Calculated properties

GaCl₃ [C2/m] by RPBE (remark: it relaxed far from the starting structure) -> a-axis length 12.765 Å, cell length b 9.131 Å, c 7.883 Å, ∠(a, c) 126.24 deg
ZrCl₄ [P2/c] by r2SCAN -> a-axis length 6.504 Å, cell length b 7.599 Å, c 6.285 Å, ∠(a, c) 108.49 deg [measured: a = 6.361, b = 7.407, c = 6.256 Å (X-ray diffraction, on the paper's own axes)]
TlCl [Pm-3m] by HSE06 -> a-axis length 3.882 Å [measured: a = 3.83 Å (CsCl type, 298 K)]
LiV3O8 [P21/m] by PBEsol -> a-axis length 6.716 Å, cell length b 3.547 Å, c 11.689 Å, ∠(a, c) 104.62 deg
Heusler Ru2MnGa [Fm-3m] by OFR2 -> a-axis length 5.919 Å [measured: a = 5.992 Å (L21, 298 K)]
Cs₂Cd₃Te₄ [Ibam] by r2SCAN -> a-axis length 6.808 Å, cell length b 13.270 Å, c 15.718 Å [measured: a = 6.667, b = 13.01, c = 15.39 Å (diffraction, on the paper's own axes)]
CdCl2-type NiI₂ by vdW-DF2 -> a-axis length 4.121 Å, c 20.343 Å [measured: a = 3.927 Å (CdCl2 type)]
LuSi [Cmcm] by PBE+D3 -> a-axis length 4.100 Å, cell length b 10.153 Å, c 3.717 Å [measured: a = 4.15, c = 3.75 Å (on the paper's own axes)]